Calculated properties

rev-vdW-DF2 run on herzenbergite (stannous sulfide) finished: atomic volume = 25 A^3/atom; vs lab value: volume 24.19 Å³/atom (diffraction)
vdW-DF-cx run on BaSr2TeSeS (P1), 2 + 2 superlattice finished: calculated Eg = 2.2 eV
revTPSS run on orthorhombic Sc3GeS2 (#71) finished: DOS within ~0.4 eV of EF = 0.323 states/eV per atom
r²SCAN+SOC run on Cu3Au-type TiPt3 (remark: doubtful: the average over energy may be far from the value at the Fermi level itself, and can even change the other way) finished: DOS within ~0.4 eV of EF = 0.652 states/eV per atom
MACE-MPA-0 (machine-learned potential) run on Zn2SiGeP2Sb2 (P1), 1 + 1 superlattice finished: incompressibility = 64 GPa
PET-OMAD-S (machine-learned potential) run on tetragonal Ca2Sn2AsP (#99) finished: incompressibility = 46 GPa
r2SCAN run on tetragonal BaSrSe4Te2 (#81), superlattice period 1 + 1 finished: effective mass of electrons = 0.76 m_e
N12 run on AgLaPt2Al2 (P-3m1) finished: E_f = -0.8 eV/atom